Simulation summary

When marshite (copper(I) iodide) is calculated with GW (G0W0 from PBE), the calculated band gap is 1.75 eV. When CuI (F-43m) is measured, the band gap is 3.1 eV (zincblende). When Sn3MgO4 in P4mm is calculated with PBE+D3(BJ), the cell volume per atom is 17.3 Å^3/atom. When the calcium cerium iron oxide CaCeFe₂O₆ in R32, #155 (pressurized to 4 GPa) is calculated with PBEsol, the maximum local spin moment is 2.407 Bohr magnetons. When GeSi₂ in I4̄m2, #119 (-1% uniaxial deformation along [001]) is calculated with HSE06@PBE, the calculated band gap is 0.97 eV. When Pb3S2Se in Immm (+1.5% uniaxial strain along [100]) is calculated with PBEsol, the maximum first-shell Pb–neighbour separation r_max is 3.048 Å and the average transverse strain is -0.482 %. We ran PET-MAD-S 1.6 (machine-learned potential) on tetragonal lead titanate in P4mm, #99 (remark: doubtful: it relaxed to a cell whose proportions differ from the given one's by over 8%) and found that its cell volume per atom is 13.1 Å^3/atom. Experiment gives it a volume of 12.62 Å³/atom (298 K, diffraction). We ran MACE-MPA-0 (machine-learned potential) on the strontium bismuth oxide Sr₄Bi₂O in I4/mmm, #139 and found that its single-crystal elastic constant C44 is 20.77 GPa, its Poisson's ratio (Hill) is 0.236, its longitudinal wave speed cL in a polycrystal is 3.580 km/s, its speed of sound (shear waves, polycrystal) is 2.105 km/s and its Debye temperature (elastic) is 218.8 K. When the lead hafnium tin oxide Pb₃HfSn₂O₉ in Cmmm, #65 is calculated with PBE (remark: doubtful: it includes the strain energy of another functional's geometry), the enthalpy of formation is -1.71 eV/atom. When SnGeSi₄ in P3m1, #156 is calculated with LDA, the enthalpy of formation is 0.10 eV/atom. When the ruthenium vanadium niobium oxide RuV₂NbO₈ in Cm, #8 (+1.5% uniaxial deformation along [001]) is calculated with PBEsol, the lattice parameter a is 12.09 Å, the lattice parameter b is 3.855 Å, the lattice parameter c is 6.500 Å, the calculated density is 4.872 g/cm^3, the mean NN distance is 1.834 Å and the smallest first-neighbour distance of niobium is 1.794 Å. We ran LDA on rock-salt lead telluride (biaxially strained by -1% in the (001) plane) and found that its strain energy is 2.992 meV/atom and its avg. in-plane stress (+ = tension) is -1.531 GPa. We ran r2SCAN on monoclinic silver antimony sulfide in C2/c, #15 (+0.75% uniaxial deformation along [001]) and found that its maximum first-shell Ag–neighbour separation r_max is 2.636 Å and its average transverse strain is -0.288 %. When t-tellurium is calculated with GLLB-SC, the calculated band gap is 0.38 eV. Experiment gives it a band gap of 0.33 eV (0 K). When the La-Co-Sn compound LaCo₃Sn₇ in R3̄c, #167 is calculated with PBE, the cell volume per atom is 21.0 Å^3/atom. When HfSi₃O₈ in P2/m, #10 is calculated with PBE0@PBE, the calculated band gap is 4.49 eV. When a sheet of HfSeTe (+1.2% biaxial strain in its plane) is calculated with LDA, the electronic density of states near the Fermi level (within about 0.2 eV) is 0.147 states/eV per atom.